DFT results

Calculations on NbTa3O10 (Amm2, No. 38) (ε_[100] = +1.5%, uniaxial) with PBE yield a theoretical smallest direct gap of 2.708 eV.
Calculations on ZrHfSi2O8 (I-4m2, No. 119) with PBE yield a theoretical smallest direct gap of 5.188 eV.
With HSE06@PBE, we obtain for NbTaMgO6 (P-421m, No. 113) a theoretical smallest direct gap of 4.362 eV.
With PBE, we obtain for a sheet of AlCl3 (in-plane strain: +1%, biaxial) a theoretical smallest direct gap of 5.515 eV.
Calculations on Ga3InB4O12 (R32, No. 155) with HSE06 yield a theoretical smallest direct gap of 4.357 eV.
With PBEsol, we obtain for Al5P3As2 (R3m) (+2% uniaxial strain along [0001]) a theoretical smallest direct gap of 1.980 eV.
Calculations on GaAlSb2 (R3m) (-3% biaxial strain in the (0001) plane) with HSE06@PBE yield a theoretical smallest direct gap of 1.411 eV.
Experiment gives unstrained HgAgAsS3 (Cc) an optical gap of 1.9 eV (at an unstated temperature). With LDA, we obtain for HgAgAsS3 (Cc, No. 9) (+0.8% biaxial strain parallel to (010)) a theoretical smallest direct gap of 1.245 eV.
Calculations on Mg2CdSe3 (P-3m1, No. 164) with HSE06 yield a theoretical smallest direct gap of 2.432 eV.
Calculations on TiHfMn2O6 (R3, No. 146) with PBE+U yield a theoretical smallest direct gap of 2.845 eV.
With HSE06, we obtain for Al7As3Sb4 (Cm, No. 8) a theoretical smallest direct gap of 1.711 eV.
With HSE06@PBE, we obtain for Ga5AlP6 (P3m1) a theoretical smallest direct gap of 2.428 eV.
With HSE06@PBE, we obtain for a sheet of Ge2SSe (-2.4% biaxial strain in its plane) a theoretical smallest direct gap of 1.721 eV.
With PBE, we obtain for Cu2InScO4 (P-3m1) a theoretical smallest direct gap of 0.969 eV.
Experiment gives NbScO4 (monoclinic wolframite-type, P2/c) a band gap of 4.8 eV (powder, UV-vis diffuse reflectance). With HSE06, we obtain for NbScO4 (P-4m2, No. 115) a theoretical smallest direct gap of 3.547 eV.
Calculations on HfSi3O8 (P2/m, No. 10) with GW (G₀W₀@PBE) yield a theoretical smallest direct gap of 3.857 eV.
Calculations on Zr2LaNaO6 (Pmm2, No. 25) (under 3 GPa pressure) with HSE06@PBE yield a theoretical smallest direct gap of 5.718 eV.
Calculations on ZnSnO2 (P21/m) with PBEsol yield a theoretical smallest direct gap of 1.441 eV.
In experiments on Al2BeO4 (Pnma), the band gap is 9.0 eV (chrysoberyl, single crystal). With HSE06@PBE, we obtain for Al2BeO4 (Pnma, No. 62) a theoretical smallest direct gap of 7.942 eV.
Calculations on CdSnO2 (P4mm, No. 99) with LDA yield a theoretical smallest direct gap of 1.004 eV.
With HSE06@PBE, we obtain for ZnMg3Si2O8 (R-3m, No. 166) ((0001) biaxial strain, ε_∥ = +2.4%, ε_⊥ = 0) a theoretical smallest direct gap of 4.898 eV.
As measured, unstrained CuI (F-43m) has a band gap of 3.0 eV (approximate). With PBEsol0, we obtain for wurtzite CuI (P63mc) (+3% uniaxial strain along [0001], other dimensions held) a theoretical smallest direct gap of 2.370 eV.
In experiments on unstrained GaP (F-43m), the smallest direct gap is 2.8 eV. Calculations on GaP (P63mc, No. 186) (cell parameters taken from InP) with HSE03 yield a theoretical smallest direct gap of 0.384 eV.
When unstrained WMgSr2O6 (I4/m) is measured, the optical gap is 3.6 eV (at room temperature, from the onset of optical absorption). With PBE0, we obtain for double perovskite WMgSr2O6 (I4/m, No. 87) (-1% biaxial strain parallel to (001)) a theoretical smallest direct gap of 5.179 eV.
With PBEsol, we obtain for alpha-AlLiO2 (R-3m, No. 166) (-1% biaxial strain parallel to (0001)) a theoretical smallest direct gap of 6.683 eV.
Calculations on TiAl2SrO6 (P4/mmm, No. 123) (cell parameters taken from SrAl2ZrO6) with LDA yield a theoretical smallest direct gap of 0.840 eV.
With GW (G₀W₀@PBE), we obtain for TaNbO5 (Pm) (+2% uniaxial strain along [100]) a theoretical smallest direct gap of 3.946 eV.
Calculations on Hf2LaKO6 (P4/mmm, No. 123) (under 1.5 GPa pressure) with PBEsol+D3(BJ)-ATM yield a theoretical smallest direct gap of 3.550 eV.
When unstrained PbS (rocksalt, Fm-3m) is measured, the smallest direct gap is 0.41 eV (300 K, direct). With GW (G₀W₀@PBE), we obtain for PbS (Fm-3m, No. 225) (cell parameters taken from PbSe) a theoretical smallest direct gap of 1.147 eV.
Calculations on Nb2SrLi2O7 (Cmcm, No. 63) (-0.75% biaxial strain parallel to (001)) with HSE06@PBE yield a theoretical smallest direct gap of 3.726 eV.
Calculations on Ba2CuO2Br (R-3m) with PBEsol yield a theoretical smallest direct gap of 2.227 eV.
When unstrained SiC (cubic, F-43m) is measured, the smallest direct gap is 6.0 eV (300 K). Calculations on SiC (P3m1, No. 156) (+1.12% shear deformation between [0001] and [1-100]) with GW (G₀W₀@PBEsol) yield a theoretical smallest direct gap of 3.771 eV.